Calculations on InGaBi2 (C2/m, #12) (+0.8% (001) biaxial strain) with DFT-PBEsol yield a volume of 27.3 Å³/atom. Calculations on Cu2Ga4S6IBr (P1, #1) with DFT-HSE06 yield a volume of 22.4 Å³/atom. Calculations on wurtzite GaP (P6_3mc, #186) with DFT-PBEsol yield a volume of 20.1 Å³/atom. As measured, GaP (F-43m) has a volume of 20.24 Å³/atom (diffraction). With vdW-DF2, we obtain for HfSbTe4 (C2/m, #12) a volume of 36.7 Å³/atom. Calculations on Ti3Mo2Al (P4/mmm, #123) (at p = 8 GPa) with optB88-vdW yield a volume of 15.4 Å³/atom. With GFN1-xTB (tight binding), we obtain for Nb2Se3 (P2_1/m, #11) a volume of 18.2 Å³/atom. Measurements on it find a volume of 20.02 Å³/atom (diffraction). Calculations on Pb2RuTaO6 (P4/mmm, #123) (-1% (110) biaxial strain) with DFT-r2SCAN yield a volume of 12.8 Å³/atom. With PET-OMat-S (machine-learned potential), we obtain for Ni3Cu3Sn2 (Pmmm, #47) a volume of 13.6 Å³/atom. With r2SCAN+SOC, we obtain for Zr3Ga2 (P4/mbm, #127) a volume of 19.9 Å³/atom. Experimentally, it has a volume of 19.94 Å³/atom (diffraction). With MACE-MPA-0 (machine-learned potential), we obtain for CdMnS2 (Cm, #8) (-1% (100) biaxial strain) a volume of 24.0 Å³/atom. With r2SCAN+D4, we obtain for CH7N7O4 (Pc, #7) (+1.5% (001) biaxial strain) a volume of 9.1 Å³/atom. Experimentally, unstrained CH7N7O4 (Pc) has a volume of 9.59 Å³/atom (293 K, diffraction). Calculations on Ba4Sn (I4/m, #87) with PET-OMAD-S (machine-learned potential) (remark: doubtful: it relaxed to a cell whose proportions differ from the given one's by over 8%) yield a volume of 51.0 Å³/atom. With DFT-PBEsol, we obtain for TiAl5TaFe2 (Cm, #8) a volume of 14.3 Å³/atom. Calculations on Re4Fe7RhSi4 (P-43m, #215) with DFT-r2SCAN yield a volume of 12.2 Å³/atom. With HISS, we obtain for Zr3Ni4Ge2Si2 (Immm) a volume of 14.3 Å³/atom. With DFT-PBEsol, we obtain for Ag5Al6 (Immm, #71) (at p = 4.5 GPa) a volume of 16.1 Å³/atom.